Computed values

formula & symmetry & case & theory & result & measured \\
\hline
wurtzite ZnSe & P6$_3$mc & phosphorus on the selenium site, 1-in-18 doping, with +2% equibiaxial strain parallel to (0001) & DFT (PBE) & lattice parameter along the a axis 4.131 Å; c lattice constant 6.543 Å; mean distance between the dopant and its 4 nearest neighbours 2.350 Å; relative change in mean atomic volume -0.341 % & - \\
trigonal In$_2$PSb & P3m1 & - & DFT (PBEsol) & lattice parameter along the a axis 4.367 Å; c lattice constant 7.219 Å & - \\
orthorhombic LiGaS$_2$ & Pmn2$_1$ & - & DFT (PBEsol) & lattice parameter along the a axis 3.803 Å; unit cell dimension b 7.950 Å; c lattice constant 5.363 Å & - \\
monoclinic InTe & C2/m & - & DFT (PBEsol) & lattice parameter along the a axis 12.24 Å; unit cell dimension b 4.436 Å; c lattice constant 4.771 Å; ρ 6.606 g/cc; mean nearest-neighbour distance 2.862 Å; conventional unit cell angle β 109.8 deg & InTe (tetragonal, I4/mcm): density 6.29 g/cm³ \\
TaWMoP3 & Cm & - & DFT (PBEsol) & lattice parameter along the a axis 8.557 Å; unit cell dimension b 3.234 Å; c lattice constant 6.476 Å; conventional unit cell angle β 101.2 deg & - \\
hexagonal TaMoS$_2$Se$_2$ & P-6m2 & chlorine on the sulfur site, 1 out of 8 & PBE+D3(BJ) & lattice parameter along the a axis 3.284 Å; c lattice constant 12.41 Å; mean distance between the dopant and its 3 nearest neighbours 2.560 Å; relative change in mean atomic volume 0.487 % & - \\
monoclinic Na$_4$MnFeCl$_8$ & P2/m & lead on the sodium site (7-fold site), 25% Pb doping & DFT (PBEsol) & lattice parameter along the a axis 7.119 Å; unit cell dimension b 3.639 Å; c lattice constant 12.13 Å; mean distance between the dopant and its 7 nearest neighbours 3.118 Å; relative change in mean atomic volume 3.796 % & - \\
cubic PtMg$_2$ & Fm-3m & cadmium on the magnesium site, 1 out of 16 & DFT (PBE) & lattice parameter along the a axis 6.291 Å; mean distance between the dopant and its 4 nearest neighbours 2.769 Å; relative change in mean atomic volume 0.620 % & - \\
β-SrSi$_2$ & I4$_1$/amd & - & DFT (r2SCAN) & lattice parameter along the a axis 4.452 Å; c lattice constant 13.81 Å & a = 4.438, c = 13.83 Å \\
Ga3As2Sb & P3m1 & Sn substituting for Ga (site 1 of 6), 16.7% Sn & DFT (r2SCAN) & lattice parameter along the a axis 4.151 Å; c lattice constant 21.01 Å; mean distance between the dopant and its 4 nearest neighbours 2.816 Å; relative change in mean atomic volume 5.411 % & - \\
monoclinic In$_2$AlP$_2$As & Cm & - & DFT (r2SCAN) & lattice parameter along the a axis 13.64 Å; unit cell dimension b 4.107 Å; c lattice constant 5.821 Å; ρ 4.424 g/cc; mean nearest-neighbour distance 2.448 Å; conventional unit cell angle β 115.1 deg & - \\
Mn3Ge & Pm-3m & - & DFT (PBEsol) & lattice parameter along the a axis 3.592 Å; ρ 8.506 g/cc; mean nearest-neighbour distance 2.540 Å; minimum interatomic distance 2.540 Å & - \\
tetragonal Sr$_2$HfTiO$_6$ & I4/m & - & DFT (PBEsol) & lattice parameter along the a axis 5.610 Å; c lattice constant 8.067 Å; ρ 6.508 g/cc; mean nearest-neighbour distance 2.099 Å; minimum interatomic distance 1.961 Å & - \\
PdSe2 & Pa-3 & - & DFT (r2SCAN) & lattice parameter along the a axis 6.237 Å; ρ 7.237 g/cc; mean nearest-neighbour distance 2.466 Å; minimum interatomic distance 2.390 Å & PdSe2 (distorted pyrite-type orthorhombic, Pbca): density 6.77 g/cm³ \\
rhombohedral In$_2$GaAlAs$_4$ & R3m & - & DFT (PBEsol) & lattice parameter along the a axis 4.160 Å; c lattice constant 40.78 Å & - \\
O3-NaCoO$_2$ & R-3m & - & DFT (PBE) & lattice parameter along the a axis 2.930 Å; c lattice constant 15.67 Å & a = 2.889, c = 15.609 Å (O3 three-layer trigonal, single crystal, hexagonal setting, single-crystal diffraction) \\